Computed values

[r2SCAN] PdSbF6 (Fm-3m, No. 225): J_s = 0.082 T, P(E_F) = -77 %
[r2SCAN] Ti5VC6 (C2/m): per-atom electron population of the occupied Ti(3d) states = 2.7, per-atom electron population of the occupied V(3d) states = 3.7, mean energy of the filled vanadium 3d states measured from the Fermi level = -3.47 eV, per-atom electron population of the occupied C(2p) states = 3.3, mean energy of the filled carbon 2p states measured from the Fermi level = -3.51 eV
[r2SCAN+U] NaMgUCl6 (P-31c): magnitude of the U spin magnetic moment with spin-orbit coupling = 2.61 Bohr magnetons, net μ_spin (SOC) = 2.90 μB per formula unit
[r2SCAN] SnInV4C2 (P-6m2, No. 187): E_form = -0.40 eV per atom
[r2SCAN+U+rVV10] VRuCl6 (P31m, No. 157): hole eff. mass (ab plane) = 3.7 m0, hole eff. mass (c direction) = 2.4 m0
[r2SCAN+rVV10] Ca3Bi2F (Pnma): mean Ca Bader volume = 15.0 Å3, mean Bi Bader volume = 53.1 Å3, mean F Bader volume = 15.1 Å3
[r2SCAN] CaRuIn4 (Pmma): absorptive part ε_2 of the interband dielectric function averaged from 800 to 2500 nm = 22
[r2SCAN] Nb2W3Mo2 (R-3m): abs. cross section per particle volume (small sphere in water, 400–700 nm) = 11 μm²/μm³, abs. cross section per particle volume (small sphere in water, 700–1350 nm) = 4.0 μm²/μm³
[r2SCAN+U] Pu3O8 (Cmc2_1, No. 36): first-neighbor distance r(Pu–O) = 1.85 Å
[r2SCAN] HfMgSc (P4/nmm, No. 129): EFG V_zz (Sc) = 0.48 ×10²¹ V/m², η_Q(Sc) = 0.00, unsigned quadrupole coupling constant (QCC) of Sc = 2.57 MHz, highest ν_NQR(Sc) = 0.552 MHz, EFG V_zz (Mg) = 0.01 ×10²¹ V/m², EFG V_zz (Hf) = 3.09 ×10²¹ V/m²
[r2SCAN] In3Ag2Ba3 (Cmcm, No. 63): calculated energy band gap = 0.00 eV
[r2SCAN+rVV10] tungsten(VI) oxytetrachloride (I4, No. 79): compression modulus = 16 GPa
[r2SCAN+U] Li4Cr2Si3O10 (C2/c): first-neighbor distance r(Si–O) = 1.60 Å, first-neighbor distance r(Li–O) = 1.89 Å, first-neighbor distance r(Cr–O) = 2.04 Å
[r2SCAN] Sn2Pt2La (P2_1/m, No. 11): single-crystal elastic constant C44 = 27.8 GPa, single-crystal elastic constant C55 = 33.9 GPa, single-crystal elastic constant C66 = 14.8 GPa, single-crystal elastic constant C15 = 9.6 GPa, single-crystal elastic constant C25 = -3.4 GPa, single-crystal elastic constant C35 = 1.2 GPa
[r2SCAN shifted to the HSE06 gap + spin-orbit coupling] CdPbCs2F6 (Fm-3m, No. 225): direct optical absorption onset E_onset at 10 μm⁻¹ = 5.61 eV, direct optical absorption coefficient α at λ = 589 nm = 0.00 per μm, theoretical maximum power conversion efficiency of a 0.5 μm thick solar cell from direct absorption = 0.0 %
[r2SCAN+U] MgFe2O2(BO3) (Pbam): VB1–VB2 splitting in the spin channel of the VBM = 0.00 eV
[r2SCAN+U+rVV10] MnCaKBr6 (P-31c, No. 163): EFG V_zz (Br) = 25.7 ×10²¹ V/m², η_Q(Br) = 0.37, unsigned quadrupole coupling constant (QCC) of Br = 192 MHz, highest ν_NQR(Br) = 97.9 MHz
[r2SCAN+rVV10] Ba2Te2Se5 (Imma, No. 74): ρλ figure of merit along the worst transport axis = 54.5 ×10⁻¹⁶ Ω m²
[r2SCAN+rVV10] ZrRhTe2 (P2_1/c, No. 14): cell volume per atom = 25.5 A^3/atom
[r2SCAN+U] VYbLi2F8 (I-4, No. 82): per-atom electron population of the occupied F(2p) states = 5.6, F 2p-band center vs. VBM (occupied states) = -4.11 eV
[r2SCAN+U] magnesium manganese(III) oxide (I4_1/a, No. 88): compression modulus = 161 GPa [measured: MgMn2O4 (tetragonal spinel, I41/amd): bulk modulus 156 GPa (high-pressure synchrotron powder XRD)]
[r2SCAN + spin-orbit coupling] Sn3MnCs2O8 (R3m, No. 160): magnetic anisotropy energy density = 0.017 MJ/m³, MAE = 0.027 meV per magnetic atom
[r2SCAN+U] NaMnNpBr6 (P-31c): distance to the convex hull = 35 meV atom⁻¹, density ρ = 4.55 g/cc
[r2SCAN] Ni5GeP2 (Immm, No. 71): partial DOS of Ni 3d states at E_F per eV and Ni atom = 0.62, partial DOS of Ge 4s states at E_F per eV and Ge atom = 0.054, partial DOS of Ge 4p states at E_F per eV and Ge atom = 0.47, partial DOS of P 3p states at E_F per eV and P atom = 0.35
[r2SCAN] ZnIr5Ti2B2 (P4/mbm, No. 127): EFG V_zz (Ti) = -3.48 ×10²¹ V/m², η_Q(Ti) = 0.99, unsigned quadrupole coupling constant (QCC) of Ti = 20.8 MHz, highest ν_NQR(Ti) = 3.99 MHz, EFG V_zz (Zn) = 1.49 ×10²¹ V/m², η_Q(Zn) = 0.03
[r2SCAN+rVV10] PuIn2NaBr6 (R3, No. 146): VB1–VB2 splitting in the spin channel of the VBM = 0.18 eV, energy offset to the valence-band maximum of the other spin channel = 0.79 eV
[r2SCAN+rVV10] Ce3Na5Se8 (R-3m, No. 166): transport spin polarisation = 100 %
[r2SCAN] AlPdMg2Ba (P4/mmm, No. 123): unscreened Drude ħω_p = 2.71 eV, smallest principal Drude plasma energy ħω_p = 2.59 eV, energy of the lowest-lying plasmon = 10.23 eV, solar absorptance of an opaque sample = 52 %, light transmittance τ_v of a 10 nm layer = 23 %, hyperbolic bandwidth = 0.00 eV
[r2SCAN] Y3LaN4 (P2/c, No. 13): Pugh's ratio B/G = 1.48, longitudinal sound velocity v_L = 6.98 km s⁻¹, transverse sound velocity = 4.16 km s⁻¹, average sound speed v_avg = 4.60 km s⁻¹, characteristic Debye temperature Θ = 548 K, lower limit of lattice thermal conductivity = 1.4 W m⁻¹ K⁻¹
[r2SCAN] Pd4Sr3Ge4 (I-43m, No. 217): unsigned quadrupole coupling constant (QCC) of Pd = 18.3 MHz, highest ν_NQR(Pd) = 5.49 MHz, EFG V_zz (Ge) = -7.70 ×10²¹ V/m², η_Q(Ge) = 0.00, unsigned quadrupole coupling constant (QCC) of Ge = 36.5 MHz, highest ν_NQR(Ge) = 6.08 MHz
[r2SCAN shifted to the HSE06 gap] IrNaK2O6 (Fm-3m, No. 225): direct optical absorption coefficient α at λ = 589 nm = 1.4 per μm, theoretical maximum power conversion efficiency of a 0.5 μm thick solar cell from direct absorption = 23.1 %
[r2SCAN] SnCa3 (P6_3/mmc, No. 194): EFG V_zz (Ca) = -0.79 ×10²¹ V/m², η_Q(Ca) = 0.19, unsigned quadrupole coupling constant (QCC) of Ca = 0.782 MHz, highest ν_NQR(Ca) = 0.167 MHz, EFG V_zz (Sn) = -1.92 ×10²¹ V/m², η_Q(Sn) = 0.00